In2AlP2As (space group Cm) was studied in HSE06 (remark: doubtful: it includes the strain energy of another functional's geometry), where its E_form equals -0.45 eV atom⁻¹.
Within PBEsol, Ru2Ni3Ag (space group P4/mmm, No. 123) (using the Fe2Ni3Ag cell parameters) is found to have a lowest optical phonon frequency at Γ (imaginary shown as negative) of 105.8 cm-1.
TaPd2 (space group Immm, No. 71) (-2.25% strain along [001], no Poisson relaxation) was studied in r²SCAN (remark: without LO-TO splitting), where its highest Γ-point phonon frequency equals 222 cm-1.
InGa3PSb3 (space group Cm, No. 8) was studied in r²SCAN, where its E_form equals 0.07 eV atom⁻¹.
Within r²SCAN, WRu2Cu (space group Ama2, No. 40) is found to have an electron-phonon coupling strength λ of 0.491 and an electronic MFP λe (T = 300 K) of 4.074 nm.
Within PBEsol, Ti4Pt4Si3Ge (space group P-43m) (remark: doubtful) is found to have a mean electronic dielectric constant ε∞ of 18.25 and a directionally averaged long-wavelength refractive index of 4.272.
CsCl-type MnPd (biaxially strained by +2% in the (110) plane, cell otherwise fixed) was studied in PBEsol (remark: not the ground state), where its magnetic moment per atom equals 2.21 μ_B/atom.
Within HSE06, CaInVF6 (space group P312, No. 149) (uniaxial [0001] strain of -1.5%) is found to have a magnetic moment per atom of 0.22 μ_B/atom.
Within r²SCAN, Pd3Ni3GeSi2 (space group P-6, No. 174) is found to have an E_form of -0.55 eV atom⁻¹.
Within PET-OMat-S (machine-learned potential), CoAs2O6 (space group P-31m) (remark: not the ground state) is found to have a lowest optical phonon frequency at Γ (imaginary shown as negative) of 172.7 cm-1.
Within MACE-MPA-0 (machine-learned potential), Ta2Ni4Al3Ga3 (space group I4/mmm, No. 139) (using the V2Ni4Al3Ga3 cell parameters) is found to have a lowest optical phonon frequency at Γ (imaginary shown as negative) of 93.66 cm-1.
Within Hartree-Fock, YScIn2N4 (space group P4mm, No. 99) (-3% strain along [001], no Poisson relaxation) is found to have a calculated smallest valence-to-conduction band gap at the same k-point of 8.918 eV.
Within HSE06, Cs4ZnP2 (space group R-3m, No. 166) is found to have a calculated E_gap of 1.42 eV.
Measurements on MgTiO3 (R-3) find a volume of 10.25 Å³/atom (diffraction). Within PBEsol, geikielite (MgTiO3) (space group R-3) is found to have an average volume per atom of 10.2 Å^3/atom.
Within PBEsol, Sr2Rh3Sn (space group R-3m, No. 166) is found to have an elastic stiffness c33 of 193.2 GPa, an elastic stiffness c44 of 36.82 GPa, an isotropically averaged Drude plasma energy of 3.779 eV, a Drude plasma frequency for light polarized in the basal plane of 3.377 eV, a ħω_p,c of 4.475 eV and a bulk resistivity × MFP, directional mean of 15.93 10⁻¹⁶ Ω m².
CoPt2NiSi2 (space group R3m) (+1.5% biaxial strain in the (0001) plane) was studied in LDA, where its average volume per atom equals 13.3 Å^3/atom.
Fe2Co (space group I4/mmm, No. 139) (pressure: 16 GPa) was studied in AM05, where its magnetic moment per atom equals 2.25 μ_B/atom.
NaLiHfF6 (space group P312, No. 149) was studied in DD-r2SCANH, where its calculated E_gap equals 13.81 eV.
Within PET-MAD-S 1.6 (machine-learned potential), Zr3Ru (space group Immm, No. 71) is found to have a lowest optical phonon frequency at Γ (imaginary shown as negative) of 104.2 cm-1.
Ta2Ni4Al3Ge3 (space group I4/mmm, No. 139) was studied in MS-B86bl, where its electronic density of states near the Fermi level (within about 0.4 eV) equals 0.326 states/eV per atom.
Within r²SCAN, Nb2VMo (space group Fm-3m, No. 225) is found to have a volumetric mass density of 8.518 g/cm³, an average nearest-neighbor distance of 2.762 Å, an a of 6.378 Å and an average of the 8 shortest interatomic distances from the V site of 2.762 Å.
tungsten(III) fluoride (space group C2/m, No. 12) was studied in HSE06, where its calculated E_gap equals 1.06 eV.
Fr2Ga2As2O (space group C2/m, No. 12) was studied in PET-MAD-S 1.6 (machine-learned potential), where its lowest optical phonon frequency at Γ (imaginary shown as negative) equals 36.77 cm-1.
Hf4SnPbAs6 (space group I-42m, No. 121) was studied in PBEsol, where its lowest optical phonon frequency at Γ (imaginary shown as negative) equals 51.07 cm-1.
Within DD-RSH-CAM, Ca4OS3 (space group Pmn21, No. 31) is found to have a calculated E_gap of 4.92 eV.
TlInCd2F4Cl2 (space group I4mm, No. 107) (pressure: 4 GPa) was studied in r²SCAN, where its a equals 6.154 Å, its c equals 10.33 Å, its volumetric mass density equals 5.865 g/cm³, its average nearest-neighbor distance equals 2.370 Å, its shortest bond length from Cd to its first coordination sphere equals 2.200 Å and its distance from Cd to its farthest first-shell neighbor equals 2.474 Å.
Within HSE06, Ru2Cu2Zn3Cd (space group Fmmm, No. 69) (remark: without LO-TO splitting) is found to have a highest Γ-point phonon frequency of 278 cm-1.
Within PET-OMat-S (machine-learned potential), CaCoGeSi2 (space group I4mm, No. 107) is found to have an average volume per atom of 16.7 Å^3/atom.
Ga2AlNP2 (space group Imm2, No. 44) was studied in r²SCAN (remark: without LO-TO splitting), where its highest Γ-point phonon frequency equals 524 cm-1.
Rh3Ag2Sb (space group P-3m1) (+2.4% biaxial strain in the (0001) plane, other dimensions held) was studied in rMS-RPBEl, where its calculated E_gap equals 0.00 eV.
Within HSE06, Pt2InSn (space group P4/mmm, No. 123) is found to have an E_form of -0.45 eV atom⁻¹.
MoW3S12 (space group P4) was studied in r2SCAN+rVV10 (remark: doubtful: it includes the strain energy of another functional's geometry), where its alloy formation enthalpy from the P4/ncc parent compounds WS3 and MoS3 equals -0.113 meV per atom.